Computed values

Task: estimate the hybrid DFT (HSE06) result for a neutral W vacancy (next to 3 Mo and 5 W) in W4Mo3 in C2/m (28-atom cell, Mo-rich) (remark: doubtful: it includes the strain energy of another functional's geometry).
Answer: energy of formation 4.05 eV

Task: estimate the hybrid DFT (HSE06) result for LaRhNiSnAs (100) in No. 129 (12.8 Å thick).
Answer: computed E_gap 0.00 eV

Q: What does DFT (LDA) give for Mn4AlSnC2 in P-6m2 (remark: not the ground state; doubtful: it includes the strain energy of another functional's geometry)?
A: The formation energy from the elements is -0.08 eV/atom.

Q: What does vdW-DF2 give for the (110) facet of Sr3PbTe4 (strontium lead telluride) in No. 123 (13.1 Å thick)?
A: The computed E_gap is 1.71 eV.

Q: What does rVV10 give for TaMoS2Te2 in No. 6?
A: The electronic DOS in a window of about ±0.4 eV centered on the Fermi energy is 0.608 states/eV per atom, the Hill shear modulus is 23.10 GPa, the Hill-averaged Young's modulus is 58.16 GPa and the Hill-averaged Poisson ratio is 0.259.

Task: estimate the r2SCAN+rVV10 result for a neutral O-site vacancy (next to 2 Rh and 1 Te) in MnRh2TeO8 in No. 10 (24-atom supercell).
Answer: electronic DOS in a window of about ±0.4 eV centered on the Fermi energy 0.328 states/eV per atom, near-E_F spin polarization 12.47 %, total magnetic moment per cell 6.042 Bohr magnetons and max. atomic spin moment m_s 2.696 Bohr magnetons

Q: What does DFT-PBEsol give for Eu substituting for Sr in SrPd6Sb4 (strontium palladium antimonide) in No. 187 (1 in every 6 substituted)?
A: The electronic DOS in a window of about ±0.4 eV centered on the Fermi energy is 0.521 states/eV per atom, the near-E_F spin polarization is 12.96 %, the total magnetic moment per cell is 6.922 Bohr magnetons and the max. atomic spin moment m_s is 6.785 Bohr magnetons.

Q: What does MACE-MPA-0 (machine-learned potential) give for Pb4CdTe2S3 in No. 71 (remark: doubtful: the cell and its end members may not have kept one structure)?
A: The mixing energy relative to Pb4CdTe5 and Pb4CdS5 in the Immm structure is 30.22 meV/atom.

Q: What does hybrid DFT (HSE06) give for a neutral C-on-Ge antisite defect (1-fold site) in Ge3SiC4 in No. 6 (32-atom cell, μ_i = μ_i(pure element)) (remark: doubtful: it includes the strain energy of another functional's geometry)?
A: The energy of formation is 1.15 eV.

Q: What does GAM give for a neutral vanadium-site vacancy (site 3 of 7) in V-Pd compound V13Pd3 in No. 38 (32-atom supercell)?
A: The electronic DOS in a window of about ±0.4 eV centered on the Fermi energy is 1.192 states/eV per atom.

Q: What does hybrid DFT (HSE06) give for a neutral Cu interstitial in Si15C in Cmm2 (32-atom cell)?
A: The computed max. energy gap near E_F is 0.398 eV and the computed HOMO-LUMO gap is 0.000 eV.

Q: What does DFT (r2SCAN) give for Cu4Zn2SnGeSeS3Te4 in No. 8?
A: The volume per atom is 23.8 Å3/atom.

Q: What does DFT-PBEsol give for a neutral Au-on-Zr antisite defect in Zr-Au-Ga compound ZrAuGa in No. 156 (54-atom supercell)?
A: The electronic DOS in a window of about ±0.4 eV centered on the Fermi energy is 0.420 states/eV per atom.

Task: estimate the PBEsol+U result for NiSnF6 (nickel tin fluoride) in No. 148.
Answer: max. atomic spin moment m_s 1.850 Bohr magnetons

Q: What does SCAN0 give for Ba2ZrS2Te2 in I4/mmm?
A: The computed E_gap is 1.47 eV.

Task: estimate the hybrid DFT (HSE06) result for a (110)-oriented film of strontium pyrovanadate (ca. 12 Å thick, in the ordered crystal's own setting).
Answer: computed minimum direct energy gap 5.005 eV

Task: estimate the N12 result for a neutral B interstitial in Zr-Pt-Ga compound Zr2PtGa3 in No. 194 (36-atom supercell).
Answer: electronic DOS in a window of about ±0.4 eV centered on the Fermi energy 0.658 states/eV per atom

Task: estimate the r2SCAN+D3(BJ)-ATM result for P substituting for O (site 4 of 6) in aluminum niobate in No. 3 (1 in every 24 substituted).
Answer: computed max. energy gap near E_F 1.353 eV and computed HOMO-LUMO gap 1.353 eV

Q: What does DFT-PBEsol give for the (100) facet of MnPt7Si2 (manganese platinum silicide) in No. 139 (3.9 Å thick) (remark: not the ground state)?
A: The electronic DOS in a window of about ±0.2 eV centered on the Fermi energy is 0.529 states/eV per atom, the near-E_F spin polarization is -4.89 % and the max. atomic spin moment m_s is 3.927 Bohr magnetons.

Task: estimate the DFT (r2SCAN) result for Be substituting for Ga in chromium gallium carbide MAX phase (1 in every 8 substituted).
Answer: electronic DOS in a window of about ±0.4 eV centered on the Fermi energy 0.755 states/eV per atom

Q: What does DFT (r2SCAN) give for Ca substituting for La in zircon-type lanthanum vanadate (1 in every 6 substituted)?
A: The substitutional energy is 4.70 eV.

Task: estimate the HISS result for the (001) facet of Ba-Y-Ru compound BaY3Ru in No. 51 (13.3 Å thick) (remark: doubtful: it includes the strain energy of another functional's geometry).
Answer: γ_surf 0.56 J m⁻²

Q: What does DFT-PBEsol give for a neutral N-site vacancy in ScHf4N4 (scandium hafnium nitride) in No. 87 (36-atom supercell)?
A: The electronic DOS in a window of about ±0.4 eV centered on the Fermi energy is 0.376 states/eV per atom.

Task: estimate the optB88-vdW result for LaHS2 (100) in No. 11 (15.6 Å thick).
Answer: valence band maximum below the vacuum level 5.64 eV

Q: What does hybrid DFT (HSE06) give for tantalum dioxide (001) in No. 14 (10.1 Å thick)?
A: The computed minimum direct energy gap is 1.538 eV.
In experiments on TaO2 (P42/mnm), the band gap is 0.3 eV (film, spectroscopic ellipsometry).

Q: What does r2SCAN+SOC give for the Pt-Cu compound Pt3Cu in No. 123 (remark: doubtful: it includes the strain energy of another functional's geometry)?
A: The formation energy from the elements is -0.07 eV/atom.

Task: estimate the hybrid DFT (HSE06) result for TaNbW4Mo2 in P-4m2.
Answer: incompressibility 286 GPa

Q: What does CHGNet 0.3.0 (machine-learned potential) give for the (101) facet of Hf3Si2 (hafnium silicide) in No. 127 (4.8 Å thick)?
A: The γ_surf is 1.67 J m⁻².

Task: estimate the HISS result for a (100)-oriented film of Ca-Mg-Zn compound Ca3Mg2Zn2 (ca. 11 Å thick, in the ordered crystal's own setting).
Answer: computed E_gap 0.00 eV

Task: estimate the hybrid DFT (HSE06) result for the (100) facet of Ta-Sn compound TaSn2 in No. 70 (8.4 Å thick).
Answer: electronic DOS in a window of about ±0.2 eV centered on the Fermi energy 0.456 states/eV per atom

Q: What does DFT (r2SCAN) give for LaZrAs in P4/nmm?
A: The electronic DOS in a window of about ±0.4 eV centered on the Fermi energy is 0.797 states/eV per atom.

Task: estimate the SCAN+rVV10 result for Ca2HgI4 (calcium mercury iodide) in No. 166.
Answer: formation energy from the elements -1.72 eV/atom